Simulation summary

Task: estimate the DFT-PBE result for NiCr2O4 (space group Imma).
Answer: density of states within about 0.4 eV of the Fermi level 0.509 states/eV per atom, spin polarisation near the Fermi level -53.67 % and largest spin moment on one atom 2.749 μB
Measurements on NiCr2O4 (Fddd) find an ordered moment of 1.83 μB (for Ni, 2 K, neutron powder diffraction).

Q: What does DFT (LDA) give for NaGe₅ (space group P4̄2₁m) (-1% axial strain in the [110] direction)?
A: The density of states within about 0.4 eV of the Fermi level is 0.195 states/eV per atom and the uniaxial stress, positive in tension is -1.380 GPa.

Task: estimate the RPBE result for MoSn₃S₈ (space group R3̄m) (remark: doubtful: the run may have ended in a false, metastable or unconverged electronic or spin state).
Answer: density of states within about 0.4 eV of the Fermi level 0.484 states/eV per atom and largest spin moment on one atom 0.000 μB

Task: estimate the r2SCAN+rVV10 result for ordered Hf₀.₂Ti₀.₈Se₂ (space group P3̄m1) (P = 3 GPa).
Answer: density of states within about 0.4 eV of the Fermi level 0.236 states/eV per atom

Q: What does DFT-PBEsol give for Cr₂AgTe₄ (space group Fd3̄m)?
A: The density of states within about 0.4 eV of the Fermi level is 0.326 states/eV per atom, the spin polarisation near the Fermi level is 37.93 % and the largest spin moment on one atom is 2.896 μB.

Task: estimate the PBE+D3(BJ) result for Ta₃WS₈ (space group Imm2).
Answer: density of states within about 0.4 eV of the Fermi level 0.503 states/eV per atom

Q: What does DFT-PBE give for Mo₂CrN₃ (space group R32)?
A: The density of states within about 0.4 eV of the Fermi level is 0.627 states/eV per atom.

Q: What does r2SCAN+D3(BJ) give for Mo₂VReS₈ (space group Pmm2) (-2.4% (010) biaxial strain)?
A: The density of states within about 0.4 eV of the Fermi level is 0.395 states/eV per atom, the energy relative to the unstrained cell is 15.44 meV/atom and the mean in-plane stress, positive in tension is -6.007 GPa.

Task: estimate the DFT-PBEsol result for WGeC₂ (space group P3m1).
Answer: density of states within about 0.4 eV of the Fermi level 0.335 states/eV per atom

Q: What does DFT-PBE give for NbAsP (space group Cm) (P = 8 GPa) (remark: doubtful: the average over energy may be far from the value at the Fermi level itself, and can even change the other way)?
A: The density of states within about 0.4 eV of the Fermi level is 0.144 states/eV per atom.

Task: estimate the DFT-PBE result for Si6C5Ge (space group Cm) (+2.4% biaxial strain in the (001) plane).
Answer: density of states within about 0.4 eV of the Fermi level 0.076 states/eV per atom and mean in-plane stress, positive in tension 8.993 GPa

Q: What does DFT-PBE give for Mn3C (space group Pnma)?
A: The density of states within about 0.4 eV of the Fermi level is 1.082 states/eV per atom.

Q: What does DFT-PBE give for ordered Hf₀.₅Zr₁.₅Cu (space group P2/m) (sheared by +1.5% between the [001] and [010] axes)?
A: The density of states within about 0.4 eV of the Fermi level is 0.688 states/eV per atom, the energy relative to the unstrained cell is 0.810 meV/atom and the shear stress is 0.920 GPa.

Q: What does PBE+D3(BJ) give for Mo₃SnS₈ (space group Imm2)?
A: The density of states within about 0.4 eV of the Fermi level is 0.220 states/eV per atom.

Task: estimate the DFT-r2SCAN result for TaWO₄ (space group P4̄2₁m).
Answer: density of states within about 0.4 eV of the Fermi level 0.338 states/eV per atom

Q: What does DFT-r2SCAN give for LiPdGaF₆ (space group P3̄1c) (+1% (0001) biaxial strain)?
A: The density of states within about 0.4 eV of the Fermi level is 0.566 states/eV per atom, the energy relative to the unstrained cell is 0.650 meV/atom and the mean in-plane stress, positive in tension is 1.147 GPa.